Formula  Space group  System  expt.  Method  Remark  Calculated largest Eg near the Fermi energy [eV]
Ba3Y4O9  R3  Er substituting for Y (site 2 of 4), 1 in 8  undoped Ba3Y4O9 (R3): band gap = 5.59 eV (powder, diffuse reflectance)  DFT-HSE06  doubtful  4.934